Simulation summary

## monoclinic Ga2S3 [Cc]
PBEsol results
volume: 21.3 Å³ per atom
measured: volume = 21.34 Å³/atom (294 K, diffraction)

## FeB [No. 63]
CHGNet 0.3.0 (machine-learned potential) results
volume: 8.0 Å³ per atom
measured: FeB (Pnma): volume = 8.23 Å³/atom (300 K, diffraction)

## V2Sn [I4/mmm]
PBEsol results
volume: 15.4 Å³ per atom

## ordered In0.2Ga0.8As [No. 44]
r2SCAN results
volume: 23.8 Å³ per atom

## NbWGe2Si2 [No. 99]
r2SCAN results
volume: 14.8 Å³ per atom

## SiIn [No. 38]
HSE06 results
remark: doubtful: it relaxed to a cell whose proportions differ from the given one's by over 8%
volume: 21.5 Å³ per atom

## ordered Hg0.75Zn0.25Se0.25Te0.75 [No. 8]
SOGGA results
volume: 30.9 Å³ per atom

## BeZnSe2 [No. 122]
PET-MAD-S 1.6 (machine-learned potential) results
volume: 19.7 Å³ per atom

## CaMg5As4 [No. 164]
PBEsol results
volume: 21.9 Å³ per atom

## LuOF [R-3m]
SevenNet-l3i5 (machine-learned potential) results
volume: 12.4 Å³ per atom

## ordered Zr4Al0.5In0.5 [No. 83]
PET-OMat-S (machine-learned potential) results
volume: 22.2 Å³ per atom

## 1T-TiS2 [No. 164]
r2SCAN+D3(BJ) results
volume: 19.1 Å³ per atom
measured: volume = 18.96 Å³/atom (diffraction)

## Ni4Ga3Ge [No. 123]
r2SCAN results
volume: 12.1 Å³ per atom

## InCu3O2 [No. 166], under 15 GPa pressure
MACE-MPA-0 (machine-learned potential) results
remark: doubtful: it relaxed to a cell whose proportions differ from the given one's by over 8%
volume: 13.3 Å³ per atom

## HfNb2Ru3N6 [No. 149]
PBEsol results
volume: 10.2 Å³ per atom

## SnS2 [Pna21]
LDA results
volume: 25.2 Å³ per atom

## CdSe [Fm-3m], +2% biaxial strain in the (001) plane
r2SCAN results
volume: 23.6 Å³ per atom
measured: unstrained CdSe (P63mc): volume = 28.05 Å³/atom (diffraction)

## zinc-blende BP
PBEsol results
volume: 11.5 Å³ per atom
measured: volume = 11.77 Å³/atom (diffraction)

## PbHfO3 [No. 160], under biaxial strain of -2.25% in the (0001) plane
PET-OMat-S+D3(BJ) (machine-learned potential) results
volume: 14.0 Å³ per atom
measured: unstrained PbHfO3 (Pbam): volume = 14.12 Å³/atom (diffraction)

## Ba2LaZrO6 [No. 12], under 12 GPa pressure
SCAN+rVV10 results
volume: 15.2 Å³ per atom

## AgAuN4Te2 [No. 2], uniaxial strain ε = -0.75% along [010]
rVV10 results
volume: 26.3 Å³ per atom

## RbNaTeBr4Cl2 [No. 5]
HSE06 results
volume: 38.0 Å³ per atom

## LiGaSSe [No. 24]
HSE06 results
volume: 21.6 Å³ per atom

## Cu2ZnSiSTe3 [No. 8]
PET-MAD-S 1.6 (machine-learned potential) results
volume: 24.2 Å³ per atom

## Ag6AsPS8 [No. 6], uniaxial strain ε = -0.8% along [100]
r2SCAN results
volume: 22.0 Å³ per atom

## Ga5N2P2Sb [No. 160]
r2SCAN results
volume: 18.0 Å³ per atom

## TiTaNb2W4 [No. 12]
PBEsol results
volume: 16.2 Å³ per atom

## ordered MgS0.5Te0.5 [No. 160]
PET-OMat-S (machine-learned potential) results
volume: 28.4 Å³ per atom

## KNa2LaI6 [No. 146], under biaxial strain of +0.5% in the (0001) plane
PBEsol results
volume: 42.2 Å³ per atom

## ordered CuIn0.5Al0.5S2 [No. 121]
OFR2 results
volume: 19.4 Å³ per atom

## NbTaMo4 [P3m1]
r2SCAN results
volume: 16.3 Å³ per atom

## YIn2Cu3O6 [C2/m]
PBEsol results
volume: 14.1 Å³ per atom